Computed values

Q: What does PBEsol+DMFT give for tetragonal MnVFeSi (I-4m2, #119) (superlattice with 3/3 periodicity)?
A: The theoretical bandgap energy is 0.00 eV.

Task: estimate the GW (G₀W₀@HSE06) result for tetragonal Zn4TeSSe2 (I-4, #82) (superlattice with 1/1 periodicity) (remark: doubtful: differences from other cells or methods may come from unequal k-meshes, smearings or other settings).
Answer: theoretical bandgap energy 2.67 eV

Q: What does HSE06 give for trigonal BaGaBi (P3m1, #156)?
A: The theoretical bandgap energy is 0.44 eV.

Task: estimate the vdW-DF-cx result for orthorhombic Sr2Mg4CuAu (Amm2, #38) (superlattice with 1/1 periodicity).
Answer: theoretical bandgap energy 0.00 eV

Task: estimate the PBEsol result for orthorhombic Mn2NiPdAl4 (Pmmm, #47) (superlattice with 1/1 periodicity).
Answer: theoretical bandgap energy 0.00 eV

Task: estimate the LDA result for tetragonal MgCu2SnTe4 (P-42m, #111).
Answer: theoretical bandgap energy 0.00 eV

Task: estimate the r2SCAN result for orthorhombic Sn3Ge3S2Se2Te2 (Pmn21, #31) (superlattice with 2/2 periodicity).
Answer: theoretical bandgap energy 0.00 eV

Task: estimate the HSE06 result for ScNi4Zn (F-43m).
Answer: theoretical bandgap energy 0.00 eV

Task: estimate the HSE06 result for monoclinic Ag2Au2SnGeO4 (C2, #5) (superlattice with 1/1 periodicity).
Answer: theoretical bandgap energy 1.69 eV

Q: What does HSEsol give for monoclinic Cd2Mg4S2Te3Se (Cm, #8)?
A: The theoretical bandgap energy is 1.79 eV.

Task: estimate the WC result for hexagonal Au2InSn (P-6m2, #187) (superlattice with 1/1 periodicity).
Answer: theoretical bandgap energy 0.00 eV

Q: What does r2SCAN give for MnCo3Ga2 (Cmmm)?
A: The theoretical bandgap energy is 0.00 eV.

Q: What does optB86b-vdW give for orthorhombic Hf2Zr2FeCoNi2 (Amm2, #38) (superlattice with 1/1 periodicity)?
A: The theoretical bandgap energy is 0.00 eV.

Task: estimate the B1WC result for CuInSeS (Pm) (2 + 2 superlattice).
Answer: theoretical bandgap energy 0.81 eV
Experimentally, CuInSeS (alloy, I-42d) has a band gap of 1.2 eV.

Task: estimate the HISS result for trigonal Mg2LaSmCu4 (P-3m1, #164) (superlattice with 2/2 periodicity).
Answer: theoretical bandgap energy 0.00 eV

Q: What does HSE06 give for orthorhombic CdSnSe (Cmme, #67)?
A: The theoretical bandgap energy is 0.00 eV.

Task: estimate the optB86b-vdW result for TaSi2 (Fddd).
Answer: theoretical bandgap energy 0.00 eV
In the lab, TaSi2 (P6222) shows a band gap of 0 eV (a metal, no gap).

Q: What does PBEsol give for tetragonal Cd4S2SeTe (I-4, #82)?
A: The theoretical bandgap energy is 0.66 eV.

Task: estimate the LDA result for CrFe2Ru (I-4m2).
Answer: theoretical bandgap energy 0.00 eV

Q: What does GW (G₀W₀@HSE06) give for tetragonal K2BrCl (P4/mmm, #123) (superlattice with 3/3 periodicity)?
A: The theoretical bandgap energy is 7.60 eV.

Q: What does HSE06 give for tetragonal ReGaSi (P4/nmm, #129)?
A: The theoretical bandgap energy is 0.80 eV.

Q: What does HSE06 give for Sr2AlInBi4 (Pmma) (2 + 2 superlattice)?
A: The theoretical bandgap energy is 0.00 eV.

Task: estimate the SG4 result for Ni4AlGaSi2Ge4 (P1) (1 + 1 superlattice).
Answer: theoretical bandgap energy 0.00 eV

Q: What does HSE06 give for tetragonal NbMoWAl (P4/mmm, #123) (superlattice with 2/2 periodicity)?
A: The theoretical bandgap energy is 0.00 eV.

Q: What does DD-r2SCANH give for ZrSeHBr (R3m)?
A: The theoretical bandgap energy is 2.82 eV.

Task: estimate the r2SCAN result for tetragonal Pd4AgAuSn2 (P4/nmm, #129) (superlattice with 2/2 periodicity).
Answer: theoretical bandgap energy 0.00 eV

Q: What does rev-vdW-DF2 give for Sn4S2Se5Te (P3m1)?
A: The theoretical bandgap energy is 0.00 eV.

Q: What does PBEsol give for rock-salt zinc monosulfide?
A: The theoretical bandgap energy is 0.00 eV.
Measurements on ZnS (sphalerite, F-43m) find a band gap of 3.6 eV (at Γ).

Task: estimate the r2SCAN result for rhombohedral PtCoO2 (R-3m, #166).
Answer: theoretical bandgap energy 0.00 eV
In the lab, it shows a band gap of 0 eV (delafossite 3R, metallic, no gap).

Task: estimate the HSE06 result for orthorhombic ZnSiSbAs (I212121, #24) (superlattice with 1/1 periodicity).
Answer: theoretical bandgap energy 1.07 eV

Q: What does LDA give for NbWFe2Co8 (P-4m2) (1 + 1 superlattice)?
A: The theoretical bandgap energy is 0.00 eV.

Task: estimate the PBEsol result for monoclinic Zr2CoNiGe2 (P21/c, #14) (superlattice with 2/2 periodicity).
Answer: theoretical bandgap energy 0.00 eV